Simulation summary

[HSE06] orthorhombic Ti3Pt3Ge2Si in Imm2, -1.6% biaxial strain in the (001) plane: calculated smallest direct gap = 1.781 eV
[BEEF-vdW] Cr5Cu in P4/mmm: formation energy from the elements = 0.23 eV/atom
[TPSS] tetragonal YAlTa2O8 in I-4 (remark: doubtful: it includes the strain energy of another functional's geometry): formation energy from the elements = -3.03 eV/atom
[GFN1-xTB (tight binding)] rhombohedral TiSi4C5 in R3m, -1% uniaxial strain along [1-100]: volume per atom = 11.2 Å³ per atom
[N12] tetragonal BaZrS3 in I4/mcm: calculated Eg = 1.13 eV; vs lab value: BaZrS3 (Pnma): band gap = 1.78 eV (powder, diffuse reflectance)
[r²SCAN] monoclinic Ga2Al3P5 in Cm, +1.5% uniaxial strain along [100]: median optical transition energy = 5.083 eV, energy relative to the unstrained structure = 2.193 meV per atom, longitudinal stress in uniaxial tension (+) or compression (−) = 2.349 GPa
[r²SCAN+D3(BJ)] monoclinic LiBi4Sb3O14 in C2/c: ε(0) = 29.0
[PBEsol] beta-Sb2O3, -2.25% uniaxial strain along [001] (remark: doubtful): unit cell dimension b = 12.25 Å; vs lab value: Sb2O3 (beta, orthorhombic valentinite, Pccn): a = 4.912, b = 12.47, c = 5.415 Å (300 K, powder neutron diffraction, on the paper's own axes)
[PET-OMat-S (machine-learned potential)] tetragonal Al3Mo2Cu in P4/mmm: formation energy from the elements = -0.06 eV/atom
[r²SCAN+D3(BJ)] triclinic C8H10ClN3O in P-1, at 1.5 GPa: lowest optical phonon frequency at Γ (imaginary shown as negative) = 55.01 cm-1
[LDA] monoclinic Ba4SiBr4 in C2/m (remark: doubtful: it includes the strain energy of another functional's geometry): formation energy from the elements = -1.93 eV/atom
[PBEsol] tetragonal Cd5OTe4 in I-4m2: volume per atom = 29.4 Å³ per atom
[HSE06] tetragonal AgGa4AlSe8 in P-42m, on the lattice of AgIn4AlSe8 (remark: doubtful): reciprocal of the direction-averaged inverse hole effective mass = 1.279 m_0
[r²SCAN] cubic LaPd5 in F-43m, on the lattice of LaCu5: average DOS within approximately ±0.2 eV of the Fermi level = 0.708 states/eV per atom, Hill shear modulus = 75.56 GPa, E_VRH = 208.7 GPa, elastic constant C11 = 368.1 GPa, elastic constant C12 = 253.7 GPa, elastic constant C44 = 91.04 GPa
[PBEsol] trigonal HgPbSe in P3m1: bulk modulus K = 24 GPa
[RPA@r²SCAN] cubic AgNiSn in F-43m: formation energy from the elements = 0.03 eV/atom
[HSE06] monoclinic Ag4Bi in C2/m: average DOS within approximately ±0.2 eV of the Fermi level = 0.229 states/eV per atom, Hill shear modulus = 15.00 GPa, E_VRH = 42.14 GPa, Poisson's ratio (Voigt–Reuss–Hill average) = 0.405, longitudinal sound velocity vl (polycrystalline) = 2.979 km/s, S-wave velocity of the polycrystalline material = 1.192 km/s
[PBEsol] orthorhombic perovskite CaVO3: volume per atom = 10.4 Å³ per atom
[PBEsol] tetragonal LaIrAs in I41md, -3% uniaxial strain along [100]: energy relative to the unstrained structure = 4.497 meV per atom, longitudinal stress in uniaxial tension (+) or compression (−) = -2.269 GPa
[PBEsol] rhombohedral NaCrTe2 in R-3m (remark: without LO-TO splitting): maximum zone-center phonon frequency (no LO-TO splitting) = 239 cm-1
[rVV10] monoclinic C4H7I2NS2 in Cc: lowest optical phonon frequency at Γ (imaginary shown as negative) = 32.83 cm-1
[MACE-MPA-0 (machine-learned potential)] monoclinic Pd4In2SnSb in Pm (remark: doubtful: it relaxed to a cell whose proportions differ from the given one's by over 8%): Hill shear modulus = 24.67 GPa, E_VRH = 66.60 GPa, Poisson's ratio (Voigt–Reuss–Hill average) = 0.350, longitudinal sound velocity vl (polycrystalline) = 3.360 km/s, S-wave velocity of the polycrystalline material = 1.615 km/s, Debye temperature derived from elastic moduli = 200.3 K
[EAM (force field)] Ag in Im-3m, at 2.5 GPa: volume per atom = 16.8 Å³ per atom; vs lab value: Ag (Fm-3m) at ambient pressure: volume = 16.87 Å³/atom (diffraction)
[LDA] hexagonal MoSi2 in P6422, on the lattice of TaSi2 (remark: doubtful: the gap is so narrow that the bands may be crossed or inverted): calculated smallest direct gap = 0.314 eV